Simulation summary

crystal & space group & system & theory & calculated electronic band gap [eV] & observed \\
\hline
LaBaS2F & P4/nmm, #129 & ε_biax = -1% in the (100) plane & revPBE0 & 2.1 & - \\
MgB2SeS3 & Cm, #8 & - & optPBE-vdW & 1.9 & - \\
RhLi & P-6m2, #187 & - & HISS & 0.0 & band gap = 0 eV (a metal, no gap) \\
Sc2O2S & P-3m1, #164 & -1.5% axial strain in the [0001] direction & DSH & 4.0 & - \\